Relaxed structures from a DFT study of interstitial Ag in PbZrO3 (Pbam)

They can include metastable forms and reference structures, such as a clean host or a free molecule. Learned potentials proposed many of the starting structures, and made any amorphous part.

A periodic cell (AgO96Pb32Zr32, charge +2, atomic moments summing to 0.9 μB), relaxed in r2SCAN:
161
Lattice="0 11.8259 -8.2202 0 -11.8259 -8.2202 -11.8314 0 -8.2202" pbc="T T T"
O -8.837 -0.002 -22.454
O -11.773 0.037 -22.253
O -10.446 -1.828 -20.55
Pb -10.629 1.38 -20.555
O -10.214 4.067 -20.55
O -5.912 0.003 -18.892
O -11.768 0.04 -18.845
O -11.829 5.92 -18.658
O -8.831 -0.009 -18.646
Zr -10.409 -7.382 -18.493
Zr -10.257 -1.44 -18.452
Zr -7.427 1.493 -18.506
Zr -10.397 4.461 -18.507
O -5.71 2.812 -18.253
O -8.683 3.1 -18.253
O -11.638 -9.007 -18.239
O -9.053 -3.09 -18.231
O -6.111 -2.813 -18.239
O -11.648 2.85 -18.179
Pb -10.577 -10.293 -16.486
Pb -7.169 -1.528 -16.486
O -4.756 -1.105 -16.465
O -1.16 1.113 -16.465
Pb -7.663 -7.427 -16.437
O -10.038 -7.027 -16.438
O -7.708 -4.795 -16.439
Pb -10.081 -4.394 -16.434
O -10.66 -1.162 -16.435
O -7.084 1.164 -16.444
Pb -10.577 1.531 -16.396
Pb -4.674 1.514 -16.417
Pb -7.664 4.397 -16.446
O -10.036 4.797 -16.441
O -7.707 7.03 -16.441
Pb -10.082 7.43 -16.443
O -11.641 -8.982 -14.695
O -6.098 -2.845 -14.7
O -9.044 8.744 -14.655
O -8.676 -8.719 -14.625
O -9.063 -3.099 -14.626
O -3.162 -3.089 -14.639
O -11.633 2.815 -14.641
O -8.691 3.093 -14.646
O -2.742 3.101 -14.631
O -0.209 -2.795 -14.524
O -5.7 2.795 -14.523
Zr -7.427 -10.334 -14.375
Zr -10.398 -7.364 -14.373
Zr -4.493 -7.387 -14.375
Zr -7.348 -4.458 -14.373
Zr -10.317 -1.49 -14.373
Zr -4.478 -1.525 -14.446
O -2.957 0.003 -14.422
Zr -7.488 1.443 -14.428
Zr -1.436 1.527 -14.447
Zr -10.41 4.446 -14.387
Zr -4.471 4.482 -14.417
Zr -7.336 7.384 -14.386
Zr -10.256 10.384 -14.428
O -5.907 5.921 -14.255
O -5.914 -5.917 -14.225
O -8.912 0.01 -14.233
O -8.874 -5.911 -14.005
O -2.961 -5.9 -13.991
O -5.974 -0.035 -14.033
O -8.874 5.916 -13.996
O -2.96 5.908 -13.99
Pb -4.736 -10.369 -12.331
O -7.234 -9.963 -12.33
O -4.274 -7.751 -12.33
Pb -7.706 -7.386 -12.331
Pb -1.786 -7.391 -12.333
Pb -4.135 -4.464 -12.323
Pb -10.039 -4.437 -12.327
O -7.53 -4.065 -12.33
O -1.614 -4.089 -12.33
O -10.511 -1.86 -12.329
O -4.603 -1.831 -12.33
Pb -0.903 -1.818 -12.33
Pb -7.115 -1.377 -12.326
Ag -2.955 0.001 -12.33
Pb -10.658 1.454 -12.331
O -7.299 1.831 -12.33
Pb -5.01 1.819 -12.33
O -1.31 1.834 -12.329
O -10.198 4.087 -12.33
O -4.301 4.093 -12.33
Pb -7.735 4.474 -12.335
Pb -1.78 4.465 -12.34
Pb -10.01 7.351 -12.324
Pb -4.128 7.394 -12.326
O -7.547 7.742 -12.329
O -4.589 9.979 -12.329
Pb -7.087 10.376 -12.328
O -8.87 -5.913 -10.654
O -2.956 -5.903 -10.67
O -8.871 5.912 -10.663
O -2.954 5.905 -10.668
O -5.971 -0.032 -10.627
O -5.908 -5.911 -10.436
O -0.007 -5.919 -10.405
O -8.907 0.005 -10.426
O -5.902 5.925 -10.405
Zr -1.532 -10.358 -10.291
Zr -4.493 -7.388 -10.286
Zr -7.347 -4.459 -10.285
Zr -10.318 -1.49 -10.285
Zr -7.335 7.382 -10.272
Zr -1.42 7.39 -10.285
Zr -4.381 10.361 -10.29
Zr -1.443 -4.48 -10.243
Zr -4.478 -1.525 -10.213
O -2.954 -0.002 -10.237
Zr -7.489 1.445 -10.232
Zr -1.436 1.527 -10.213
Zr -4.469 4.483 -10.244
O -0.213 -2.792 -10.136
O -5.705 2.798 -10.136
O -2.754 -8.721 -10.032
O -9.069 -3.105 -10.034
O -3.17 -3.096 -10.026
O -6.105 -2.84 -9.964
O -8.7 3.085 -10.006
O -2.752 3.091 -10.02
O -3.162 8.723 -10.031
O -0.208 9.019 -10.034
Pb -1.716 -7.437 -8.238
O -4.132 -7.052 -8.228
O -1.781 -4.772 -8.211
Pb -4.196 -4.385 -8.202
Pb -7.168 -1.529 -8.171
Pb -1.24 -1.512 -8.242
O -10.659 -1.16 -8.224
O -4.754 -1.108 -8.195
O -1.158 1.109 -8.194
O -7.086 1.163 -8.216
Pb -4.673 1.519 -8.246
Pb -1.716 4.389 -8.204
O -4.132 4.775 -8.212
O -1.781 7.054 -8.228
Pb -4.197 7.44 -8.236
Pb -1.24 10.309 -8.195
O -3.158 -3.1 -6.409
O -6.106 -2.817 -6.421
O -0.203 -2.811 -6.405
O -5.705 2.809 -6.407
O -2.749 3.109 -6.407
Zr -1.42 -4.435 -6.153
Zr -1.444 7.346 -6.196
Zr -4.381 -1.464 -6.148
Zr -1.532 1.468 -6.149
O -0.007 -5.914 -5.999
O -2.959 0.005 -6.019
O -0.012 5.903 -6.034
O -5.915 0 -5.769
O -0.002 -0.001 -5.768
O -1.64 -4.071 -4.109
Pb -1.177 -1.455 -4.108
O -1.324 1.852 -4.11
O 0 0.002 -2.45
O -2.957 0.001 -2.2

A periodic cell (AgO96Pb32Zr32, charge -5), relaxed in r2SCAN:
161
Lattice="0 11.8259 -8.2202 0 -11.8259 -8.2202 -11.8314 0 -8.2202" pbc="T T T"
O -8.809 -0.025 -22.48
O -11.701 0.172 -22.277
O -10.581 4.133 -20.572
O -10.499 -1.714 -20.543
Pb -10.614 1.442 -20.531
O -5.904 0.044 -19.393
O -11.684 0.168 -18.764
O -11.687 -5.733 -18.625
Zr -4.454 -1.379 -18.554
O -8.736 -0.084 -18.606
Zr -7.365 1.443 -18.552
Zr -7.358 -4.39 -18.494
Zr -10.291 -1.455 -18.495
O -8.796 3.034 -18.548
Zr -10.336 4.451 -18.505
O -11.768 6.017 -18.521
O -9.16 -3.168 -18.412
O -6.145 -2.714 -18.191
O -11.752 2.967 -18.116
O -11.807 -8.83 -18.045
Pb -10.615 -10.395 -16.441
Pb -7.666 -7.294 -16.44
O -10.013 -6.901 -16.439
O -7.808 -4.718 -16.44
Pb -10.175 -4.455 -16.439
Pb -4.212 -4.051 -16.437
Pb -7.401 -1.509 -16.437
O -4.089 -1.534 -16.438
O -10.663 -1.198 -16.44
Pb -5.306 0.654 -16.439
O -1.002 0.782 -16.438
Pb -10.626 1.609 -16.437
O -7.546 1.751 -16.44
Ag -3.363 2.435 -16.44
Pb -7.412 4.109 -16.437
O -10.02 4.711 -16.44
O -7.689 7.17 -16.439
Pb -10.037 7.332 -16.434
O -10.584 10.578 -16.439
O -11.806 -8.832 -14.835
O -11.752 2.968 -14.764
O -8.814 -8.773 -14.694
O -6.145 -2.714 -14.688
O -9.088 8.735 -14.558
O -5.885 -5.782 -14.472
O -9.158 -3.166 -14.467
O -0.275 -2.683 -14.457
Zr -7.478 -10.292 -14.411
Zr -4.481 -7.265 -14.407
Zr -7.36 -4.389 -14.383
O -3.235 -3.108 -14.373
Zr -10.292 -1.456 -14.383
Zr -1.557 1.479 -14.437
O -6.023 3.151 -14.417
Zr -10.335 4.45 -14.373
Zr -4.412 4.494 -14.354
O -11.774 6.011 -14.365
Zr -7.325 7.396 -14.392
Zr -10.303 10.366 -14.396
Zr -10.335 -7.33 -14.338
O -11.691 -5.738 -14.253
Zr -4.454 -1.378 -14.324
O -8.737 -0.083 -14.277
Zr -7.366 1.443 -14.327
O -8.799 3.033 -14.336
O -5.88 6.015 -14.25
O -2.911 -5.895 -14.091
O -2.837 -0.083 -14.069
O -11.683 0.168 -14.115
O -2.931 5.966 -14.126
O -8.832 -5.925 -14.024
O -8.856 5.932 -14.038
O -2.892 3.09 -13.929
O -5.905 0.043 -13.485
Pb -7.297 4.376 -12.599
Pb -4.685 -10.278 -12.499
Pb -7.133 10.413 -12.509
O -7.257 -9.893 -12.413
O -4.69 -7.456 -12.391
Pb -9.995 -4.445 -12.36
Pb -4.113 -4.34 -12.383
Pb -1.188 -1.548 -12.424
O -4.603 9.929 -12.388
O -7.465 -4.106 -12.339
O -1.611 -4.044 -12.318
O -4.604 -1.897 -12.27
O -10.5 -1.713 -12.335
Pb -10.614 1.441 -12.344
O -1.126 1.867 -12.333
O -10.579 4.133 -12.307
Pb -1.619 4.27 -12.282
O -4.694 4.367 -12.268
Pb -9.996 7.382 -12.292
Pb -4.113 7.484 -12.276
O -7.467 7.72 -12.32
Pb -4.685 1.545 -12.158
O -7.256 1.936 -12.246
Pb -7.302 -7.452 -12.056
Pb -7.133 -1.414 -12.147
O -2.896 -8.741 -10.734
O -8.852 -5.897 -10.624
O -5.885 0.07 -10.56
O -11.699 0.175 -10.599
O -8.83 5.899 -10.635
O -2.91 5.932 -10.573
O -2.924 -5.868 -10.534
O -2.935 0.027 -10.5
O -5.876 -5.809 -10.406
O -8.808 -0.026 -10.4
Zr -4.412 -7.331 -10.304
Zr -7.324 -4.43 -10.265
Zr -1.404 -4.443 -10.285
Zr -10.303 -1.461 -10.262
Zr -4.361 -1.441 -10.262
Zr -1.498 1.471 -10.283
O -2.763 3.119 -10.251
Zr -10.335 4.496 -10.32
Zr -4.477 4.559 -10.252
Zr -1.425 7.378 -10.28
O -3.233 8.719 -10.285
Zr -1.557 -10.347 -10.221
O -6.021 -8.677 -10.245
Zr -7.478 1.535 -10.248
O -5.882 6.044 -10.188
O -0.277 9.146 -10.202
O -9.089 -3.093 -10.103
O -3.156 -3.062 -10.051
O -0.246 -2.701 -10.112
O -6.134 -2.749 -10.018
O -5.765 2.9 -9.978
O -8.816 3.052 -9.963
Pb -1.252 -7.565 -8.219
O -4.369 -7.116 -8.219
O -1.685 -4.473 -8.219
Pb -4.095 -4.409 -8.214
Pb -1.225 -1.612 -8.22
Pb -7.122 -1.478 -8.218
O -4.697 -1.145 -8.219
O -7.09 1.17 -8.22
O -1.301 1.204 -8.219
Pb -4.751 1.649 -8.219
Pb -1.665 4.36 -8.207
O -4.061 4.605 -8.219
O -1.755 7.337 -8.22
Pb -1.366 10.27 -8.22
O -5.764 2.899 -6.461
O -3.154 -3.058 -6.388
O -6.132 -2.751 -6.421
O -0.243 -2.703 -6.329
Zr -1.402 -4.442 -6.153
Zr -4.362 -1.439 -6.175
Zr -1.497 1.47 -6.154
O -2.76 3.121 -6.191
Zr -1.425 7.379 -6.158
O -2.938 0.03 -5.936
O -5.886 0.069 -5.882
Pb -1.624 4.271 -4.154
O -1.609 -4.042 -4.121
O -1.125 1.867 -4.105
Pb -1.192 -1.549 -4.01
O -2.835 -0.085 -2.369

A periodic cell (AgO96Pb32Zr32, charge -4, atomic moments summing to 0.6 μB), relaxed in r2SCAN:
161
Lattice="0 11.8259 -8.2202 0 -11.8259 -8.2202 -11.8314 0 -8.2202" pbc="T T T"
Zr -10.378 -1.453 -22.513
O -8.886 0.026 -22.51
O -9.788 -1.967 -20.55
Pb -9.825 1.671 -20.549
O -10.246 4.104 -20.549
O -5.844 0.038 -18.792
Zr -10.381 -1.453 -18.588
O -8.891 0.03 -18.586
Zr -10.391 -7.344 -18.472
Zr -7.372 1.482 -18.526
Zr -10.416 4.465 -18.493
O -9.044 -3.121 -18.294
O -6.116 -2.813 -18.316
O -11.664 2.864 -18.284
O -8.663 3.108 -18.25
O -5.758 2.871 -18.173
Pb -10.145 -4.104 -16.481
O -7.09 1.153 -16.455
Pb -7.668 4.365 -16.472
O -7.694 7.094 -16.45
Pb -10.638 -10.373 -16.434
Pb -7.67 -7.46 -16.406
O -10.083 -7.106 -16.446
O -7.695 -4.735 -16.432
O -10.372 -1.645 -16.437
Pb -7.118 -1.474 -16.427
O -4.742 -1.167 -16.423
Pb -4.631 1.402 -16.4
Pb -10.626 1.451 -16.446
O -10.079 4.725 -16.435
Pb -10.145 7.722 -16.4
O -10.368 10.185 -16.443
O -0.04 0.013 -14.979
O -3.199 -3.17 -14.708
O -6.073 -2.865 -14.715
O -11.664 -8.962 -14.588
O -8.665 -8.72 -14.629
O -5.651 2.757 -14.564
O -8.625 3.128 -14.627
O -9.045 8.703 -14.585
O -3.124 0.181 -14.467
O -2.7 3.214 -14.532
Zr -7.372 -10.343 -14.356
Zr -10.416 -7.362 -14.386
Zr -4.492 -7.416 -14.388
Zr -7.33 -4.428 -14.395
O -9.045 -3.096 -14.413
Zr -10.279 -1.43 -14.381
Zr -7.418 1.472 -14.393
Zr -1.524 1.481 -14.396
O -11.583 2.8 -14.444
Zr -10.391 4.48 -14.41
Zr -4.473 4.452 -14.404
Zr -7.357 7.367 -14.416
Zr -4.378 -1.49 -14.332
O -8.919 0.069 -14.338
O -5.938 5.879 -14.256
O -5.906 -5.913 -14.228
O -6.004 -0.082 -14.074
O -8.856 -5.923 -13.966
O -8.863 5.908 -13.987
O -3.009 5.957 -13.968
O -2.966 -5.92 -13.941
Pb -4.648 -10.392 -12.332
O -6.847 -9.942 -12.331
O -4.465 -7.714 -12.33
Pb -1.798 -7.405 -12.331
Pb -7.606 -7.269 -12.33
Pb -4.229 -4.601 -12.331
Pb -9.985 -4.443 -12.331
O -7.411 -4.133 -12.331
O -1.631 -4.043 -12.331
O -4.941 -1.902 -12.331
Pb -1.971 -1.703 -12.331
O -10.654 -1.508 -12.331
Pb -7.152 -1.43 -12.331
Ag -0.031 0.029 -12.331
Pb -4.66 1.584 -12.32
Pb -10.579 1.716 -12.325
O -7.31 1.79 -12.33
O -1.815 1.779 -12.332
O -10.111 4.035 -12.332
O -4.31 4.046 -12.331
Pb -1.791 4.31 -12.326
Pb -7.697 4.449 -12.329
Pb -4.143 7.375 -12.332
Pb -10.037 7.458 -12.333
O -7.512 7.749 -12.331
O -4.412 10.042 -12.331
Pb -7.275 10.173 -12.334
O -8.857 -5.921 -10.695
O -2.967 -5.92 -10.72
O -8.866 5.909 -10.677
O -3.012 5.958 -10.694
O -6.009 -0.085 -10.587
O -0.042 -5.967 -10.46
O -0.012 5.913 -10.463
O -5.907 -5.914 -10.435
O -5.944 5.871 -10.406
O -2.764 -8.717 -10.301
Zr -4.493 -7.415 -10.273
Zr -1.431 -4.469 -10.264
Zr -7.33 -4.427 -10.267
Zr -4.377 -1.49 -10.33
Zr -10.281 -1.43 -10.278
O -8.927 0.076 -10.328
Zr -7.421 1.471 -10.266
Zr -1.522 1.479 -10.265
Zr -4.473 4.453 -10.257
Zr -1.447 7.335 -10.254
Zr -4.393 10.349 -10.284
O -9.042 -3.093 -10.249
O -3.134 0.191 -10.202
O -11.577 2.796 -10.23
Zr -7.358 7.368 -10.246
O -0.216 8.998 -10.22
O -5.642 2.749 -10.104
O -2.694 3.219 -10.139
O -3.198 -3.169 -9.955
O -0.075 -2.959 -10.043
O -8.62 3.133 -10.038
O -3.16 8.72 -9.998
O -6.071 -2.866 -9.947
O -0.04 0.015 -9.675
O -1.484 -10.101 -8.261
Pb -4.627 1.4 -8.258
Pb -1.157 10.345 -8.265
Pb -1.692 -7.644 -8.238
O -4.093 -7.136 -8.227
O -1.74 -4.767 -8.213
Pb -4.19 -4.364 -8.214
Pb -7.116 -1.476 -8.237
Pb -1.154 -1.481 -8.17
O -4.739 -1.166 -8.239
O -7.092 1.155 -8.207
O -1.506 1.722 -8.183
Pb -1.69 4.179 -8.206
O -4.092 4.683 -8.215
O -1.742 7.056 -8.227
Pb -4.19 7.462 -8.228
O -0.006 -0.009 -6.471
O -5.759 2.874 -6.487
O -3.162 -3.108 -6.441
O -0.075 8.866 -6.402
O -6.12 -2.807 -6.344
Zr -1.447 -4.492 -6.186
O -0.22 -2.824 -6.216
Zr -4.39 -1.476 -6.157
Zr -1.525 1.435 -6.151
Zr -1.431 7.356 -6.178
O -2.906 -0.054 -6.144
O -2.766 3.107 -6.133
O -0.007 -5.908 -5.978
O -0.04 5.861 -5.98
O -5.837 0.044 -5.871
O -1.722 -4.027 -4.11
Pb -1.217 -1.711 -4.112
O -1.145 1.511 -4.111
O -2.914 -0.048 -2.073
Zr -1.527 1.434 -2.072
O -0.012 -0.014 -1.753

A periodic cell (AgO48Pb16Zr16, charge +1), relaxed in r2SCAN:
81
Lattice="-5.9157 0 8.2202 5.9157 0 8.2202 0 11.8259 0" pbc="T T T"
O -0.149 8.953 1.78
O -0.056 3.085 1.88
Zr 1.416 4.495 2.065
Zr -1.415 7.381 2.055
O 0.103 6.025 2.235
O -0.174 11.652 2.27
O -1.444 1.755 4.121
O 1.659 4.124 4.118
Pb -1.761 4.428 4.09
Pb 1.799 7.37 4.059
O -1.614 7.756 4.106
O 1.286 10.03 4.118
Pb -1.142 10.382 4.122
Pb 1.349 1.56 4.753
O -2.9 5.873 5.78
O 2.988 5.913 5.812
O -0.036 11.805 5.864
O 2.866 0.053 6.043
O 0.009 5.933 6.012
O -2.998 0.003 6.137
Zr -4.406 10.255 6.141
Zr -1.549 1.459 6.156
Zr 4.374 1.456 6.162
Zr 1.444 4.532 6.181
Zr -1.414 7.389 6.158
Zr 1.525 10.289 6.191
O 0.193 2.814 6.327
O 3.053 3.029 6.352
O -3.148 8.687 6.355
O 2.786 8.733 6.42
O -0.183 9.012 6.399
O -2.853 3.031 6.452
Pb -4.593 1.36 7.568
O -1.178 1.174 8.23
O 4.666 1.241 8.204
Pb 4.204 4.273 8.235
Pb -1.774 4.395 8.201
O -4.121 4.816 8.223
O 1.757 4.792 8.223
O 4.145 7.041 8.224
O -1.77 7.063 8.226
Pb -4.195 7.419 8.241
Pb 1.785 7.421 8.223
Pb -1.238 10.347 8.212
O -4.686 10.604 8.215
O 1.165 10.667 8.229
Pb 4.748 10.36 8.308
Pb 1.279 1.486 8.355
O 3.055 3.042 9.982
O 2.785 8.737 10.045
O 0.21 2.8 10.123
O -2.698 3.167 10.09
O -3.172 8.674 10.102
O -0.256 9.088 10.124
Ag -4.406 1.48 10.273
Zr -1.478 1.457 10.276
Zr 4.381 1.476 10.281
Zr 1.443 4.462 10.278
Zr -1.408 7.363 10.27
Zr -4.391 10.287 10.274
Zr 1.547 10.346 10.266
O 2.854 0.081 10.375
O 0.044 5.946 10.429
O -2.825 11.67 10.379
O 0.039 0.038 10.607
O -2.92 5.928 10.673
O 3.015 5.867 10.651
Pb 1.208 1.49 12.184
Pb -1.172 10.247 12.205
O -1.367 1.775 12.327
O 1.671 4.084 12.327
Pb -1.807 4.399 12.3
Pb 1.825 7.351 12.339
O -1.607 7.785 12.336
O 1.3 10.023 12.322
O 0.105 0.117 14.172
O 0.086 6.012 14.225
Zr 1.422 4.494 14.359
Zr -1.415 7.389 14.392
O 0.089 2.937 14.55
O -0.2 9.039 14.614

A periodic cell (AgO48Pb16Zr16, charge +1), relaxed in r2SCAN:
81
Lattice="-5.9157 0 8.2202 5.9157 0 8.2202 0 11.8259 0" pbc="T T T"
O 0.172 2.814 1.837
O -0.184 9.005 1.846
Zr 1.407 4.445 2.066
Zr -1.402 7.352 2.064
O 0.014 5.911 2.228
O 0.009 11.822 2.408
Pb -1.175 10.303 4.044
Pb 1.183 1.481 4.056
O -1.301 1.819 4.119
O 1.646 4.021 4.096
O -1.637 7.784 4.095
O 1.302 9.984 4.117
Pb -1.746 4.403 4.212
Pb 1.748 7.389 4.208
O -2.956 5.896 5.822
O 0.007 5.906 5.828
O 2.969 5.902 5.813
O 0.007 11.82 5.883
O -2.967 11.801 5.991
O 2.968 11.824 5.992
Zr -1.524 1.379 6.132
Zr 1.471 4.415 6.097
Zr -1.468 7.386 6.086
Zr 1.525 10.414 6.134
Zr 4.381 1.454 6.176
Zr -4.382 10.345 6.174
O -2.811 3.026 6.334
O 2.816 8.773 6.338
O 0.178 2.834 6.367
O 3.15 3.076 6.402
O -3.148 8.727 6.392
O -0.177 8.972 6.357
O 4.722 1.142 8.235
O -1.29 1.389 8.234
Pb -4.742 1.504 8.236
Pb 1.177 1.706 8.239
Pb -1.874 3.915 8.234
Pb 4.153 4.348 8.236
O 1.753 4.514 8.236
O -4.172 4.669 8.232
Ag -0.016 5.895 8.239
O 4.175 7.13 8.233
O -1.74 7.332 8.234
Pb -4.145 7.445 8.231
Pb 1.88 7.87 8.233
Pb -1.191 10.071 8.233
Pb 4.74 10.301 8.233
O 1.285 10.411 8.233
O -4.719 10.66 8.234
O 0.175 2.841 10.101
O -2.819 3.018 10.125
O 3.143 3.072 10.067
O -3.154 8.72 10.077
O 2.811 8.771 10.129
O -0.181 8.978 10.116
Zr -1.524 1.383 10.337
Zr 4.382 1.456 10.294
Zr -4.379 10.344 10.292
Zr 1.528 10.417 10.331
Zr 1.474 4.416 10.376
Zr -1.47 7.387 10.379
O -2.959 11.795 10.481
O 2.975 11.82 10.473
O -2.952 5.893 10.647
O 0.011 5.912 10.646
O 0.009 11.823 10.582
O 2.967 5.906 10.653
O -1.301 1.817 12.35
Pb -1.749 4.412 12.269
Pb 1.746 7.392 12.256
O 1.303 9.987 12.348
Pb 1.178 1.488 12.42
O 1.651 4.022 12.371
O -1.64 7.786 12.372
Pb -1.173 10.31 12.409
O 0.001 11.815 14.061
O 0.005 5.902 14.234
Zr 1.407 4.446 14.403
Zr -1.402 7.354 14.402
O 0.179 2.807 14.624
O -0.176 8.994 14.628

A periodic cell (AgO96Pb32Zr32, charge +3), relaxed in r2SCAN:
161
Lattice="0 11.8259 -8.2202 0 -11.8259 -8.2202 -11.8314 0 -8.2202" pbc="T T T"
O -8.851 0.005 -22.456
O -11.796 0.018 -22.212
O -10.475 -1.846 -20.55
O -10.225 4.072 -20.551
Pb -10.616 1.399 -20.55
O -11.797 0.018 -18.888
O -5.927 -0.003 -18.887
O -8.853 0.005 -18.646
Zr -10.42 -7.368 -18.499
Zr -7.431 1.497 -18.505
Zr -10.399 4.467 -18.505
Zr -10.262 -1.439 -18.447
O -5.709 2.811 -18.259
O -8.68 3.11 -18.252
O -11.647 -8.998 -18.231
O -9.054 -3.081 -18.237
O -6.112 -2.818 -18.234
O -11.632 2.835 -18.174
Pb -10.577 -10.287 -16.506
Pb -7.185 -1.535 -16.512
O -4.761 -1.091 -16.453
O -1.168 1.1 -16.454
Pb -7.671 -7.419 -16.438
O -10.04 -7.021 -16.442
O -7.714 -4.794 -16.442
Pb -10.087 -4.4 -16.441
O -10.673 -1.164 -16.441
O -7.082 1.164 -16.439
Pb -10.577 1.539 -16.377
Pb -4.669 1.512 -16.418
Pb -7.67 4.407 -16.445
O -10.04 4.806 -16.439
O -7.714 7.032 -16.438
Pb -10.087 7.426 -16.439
O -10.673 10.661 -16.439
O -11.63 -8.991 -14.708
O -3.186 -3.084 -14.65
O -6.132 -2.816 -14.696
O -2.735 3.097 -14.653
O -8.677 -8.714 -14.629
O -9.082 -3.109 -14.627
O -11.645 2.826 -14.65
O -8.704 3.084 -14.65
O -9.052 8.746 -14.643
O -0.241 -2.763 -14.499
O -5.684 2.768 -14.495
Zr -7.43 -10.329 -14.377
Zr -10.398 -7.359 -14.376
Zr -4.497 -7.388 -14.376
Zr -7.357 -4.46 -14.376
Zr -10.325 -1.492 -14.377
Zr -4.5 -1.538 -14.436
O -2.966 0.011 -14.365
Zr -7.499 1.445 -14.438
Zr -1.423 1.546 -14.437
Zr -10.419 4.458 -14.382
Zr -4.459 4.472 -14.414
Zr -7.334 7.373 -14.382
Zr -10.261 10.388 -14.434
O -5.909 -5.905 -14.228
O -8.896 -0.008 -14.236
O -5.904 5.908 -14.242
O -8.875 -5.912 -14.008
O -2.958 -5.89 -13.98
O -11.828 0.01 -13.995
O -5.949 0.004 -13.974
O -8.875 5.914 -14.003
O -2.969 5.896 -13.972
Pb -4.742 -10.369 -12.33
O -7.244 -9.966 -12.331
O -4.281 -7.75 -12.33
Pb -7.708 -7.389 -12.331
Pb -1.792 -7.404 -12.331
Pb -4.167 -4.47 -12.331
Pb -10.049 -4.431 -12.33
O -7.531 -4.067 -12.33
O -1.629 -4.008 -12.331
O -10.516 -1.856 -12.33
O -4.636 -1.871 -12.331
Pb -0.887 -1.778 -12.331
Pb -7.141 -1.4 -12.332
Ag -2.968 0.015 -12.331
Pb -10.671 1.457 -12.33
Pb -5.06 1.777 -12.33
O -7.293 1.859 -12.331
O -1.28 1.877 -12.33
O -4.292 3.995 -12.33
O -10.209 4.093 -12.33
Pb -7.732 4.48 -12.33
Pb -1.753 4.474 -12.33
Pb -10.02 7.357 -12.331
Pb -4.135 7.412 -12.33
O -7.544 7.738 -12.331
O -4.593 9.992 -12.331
Pb -7.087 10.376 -12.331
O -8.875 -5.912 -10.653
O -2.958 -5.89 -10.682
O -11.829 0.01 -10.666
O -5.95 0.004 -10.688
O -8.876 5.914 -10.658
O -2.969 5.895 -10.689
O -5.91 -5.905 -10.433
O -0.017 -5.901 -10.416
O -8.898 -0.007 -10.424
O -5.906 5.907 -10.419
O -0.013 5.915 -10.438
Zr -1.537 -10.358 -10.286
Zr -4.498 -7.388 -10.285
Zr -7.358 -4.46 -10.285
Zr -10.326 -1.492 -10.284
O -2.969 0.011 -10.296
Zr -7.335 7.373 -10.279
Zr -1.429 7.394 -10.286
Zr -4.388 10.365 -10.285
Zr -1.462 -4.468 -10.247
O -0.243 -2.763 -10.161
Zr -4.501 -1.539 -10.225
Zr -7.5 1.444 -10.224
Zr -1.425 1.545 -10.223
O -5.685 2.768 -10.167
Zr -4.46 4.472 -10.247
O -2.752 -8.713 -10.037
O -9.084 -3.111 -10.035
O -3.188 -3.085 -10.011
O -6.134 -2.815 -9.964
O -8.706 3.083 -10.012
O -2.736 3.096 -10.008
O -3.176 8.718 -10.039
O -0.221 9.024 -10.039
Pb -1.714 -7.434 -8.247
O -4.138 -7.057 -8.224
O -1.79 -4.763 -8.215
Pb -4.207 -4.387 -8.196
Pb -1.253 -1.508 -8.241
O -4.762 -1.091 -8.209
O -1.168 1.1 -8.206
O -7.082 1.165 -8.223
Pb -4.669 1.512 -8.244
Pb -1.713 4.391 -8.194
O -4.138 4.769 -8.217
O -1.79 7.064 -8.226
Pb -4.208 7.439 -8.244
Pb -1.253 10.318 -8.199
Pb -7.185 -1.535 -8.148
O -3.174 -3.106 -6.404
O -6.11 -2.819 -6.427
O -0.219 -2.803 -6.402
O -5.707 2.81 -6.402
O -2.75 3.114 -6.402
Zr -1.429 -4.432 -6.155
Zr -4.388 -1.461 -6.156
Zr -1.536 1.468 -6.155
Zr -1.462 7.358 -6.194
O -0.013 -5.911 -6.003
O -2.962 0.004 -6.03
O -0.015 5.925 -6.024
O -5.926 -0.003 -5.774
O -1.644 -4.065 -4.111
Pb -1.184 -1.453 -4.11
O -1.327 1.844 -4.11
O -2.964 0.005 -2.19

A periodic cell (AgO48Pb16Zr16, charge +3), relaxed in r2SCAN:
81
Lattice="-5.9157 0 8.2202 5.9157 0 8.2202 0 11.8259 0" pbc="T T T"
O 0.102 2.861 1.743
O -0.163 9.005 1.763
Zr 1.428 10.356 2.006
Zr 1.399 4.408 2.059
Zr -1.415 7.415 2.054
O 0.01 5.929 2.251
O 0.012 0.017 2.545
Pb 1.397 1.28 4.109
O -1.546 1.84 4.11
O 1.589 4.14 4.111
Pb -1.637 4.665 4.111
Pb 1.649 7.179 4.108
O -1.602 7.67 4.107
O 1.536 9.988 4.109
Pb -1.388 10.52 4.116
O 0.012 0.014 5.673
O -2.942 5.886 5.796
O 2.953 5.908 5.798
O 2.893 0.046 5.96
O 0.005 5.924 5.968
O -2.864 11.738 5.957
Zr -1.442 1.459 6.209
Zr 4.319 1.528 6.24
Zr 1.398 4.408 6.164
Zr -1.417 7.416 6.159
Zr -4.329 10.297 6.236
Zr 1.445 10.354 6.206
O -2.941 2.928 6.352
O 3.073 3.09 6.424
O -3.113 8.709 6.415
O 2.889 8.852 6.369
O -0.159 9.004 6.442
O 0.107 2.856 6.483
Pb -4.661 1.576 8.094
Pb 4.639 10.283 8.08
O -1.257 1.077 8.223
O 4.663 1.087 8.218
Pb -1.756 4.425 8.197
Pb 4.162 4.434 8.244
O -4.164 4.819 8.216
O 1.756 4.82 8.223
O -1.767 7.014 8.223
O 4.143 7.009 8.216
Pb -4.172 7.392 8.244
Pb 1.742 7.385 8.188
O -4.679 10.729 8.215
O 1.23 10.717 8.222
Pb -1.272 10.269 8.34
Pb 1.258 1.562 8.363
O 0.043 2.926 9.947
O -2.857 3.074 9.999
O 2.787 8.693 10.039
O -0.114 8.951 9.998
O 2.967 2.928 10.077
O -3.03 8.855 10.089
Zr -1.6 1.524 10.2
Zr 4.46 1.46 10.236
Zr -1.403 7.373 10.249
Zr 1.584 10.294 10.202
Zr 1.391 4.448 10.25
O 0.021 0.028 10.356
O -3.018 0.035 10.49
O 0.028 5.945 10.496
O 3.052 11.732 10.469
O -2.954 5.9 10.641
O 2.981 5.879 10.644
Ag 0.008 0.016 12.33
O -1.294 1.597 12.329
O 1.603 4.155 12.33
Pb -1.792 4.579 12.346
Pb 1.769 7.243 12.311
O -1.64 7.67 12.329
Pb -2.049 9.952 12.289
O 1.286 10.242 12.33
Pb 2.053 1.902 12.357
O -0.001 5.925 14.166
O 0.007 0.012 14.304
Zr 1.389 4.46 14.411
Zr -1.406 7.386 14.406
O 0.06 2.915 14.698
O -0.094 8.937 14.681
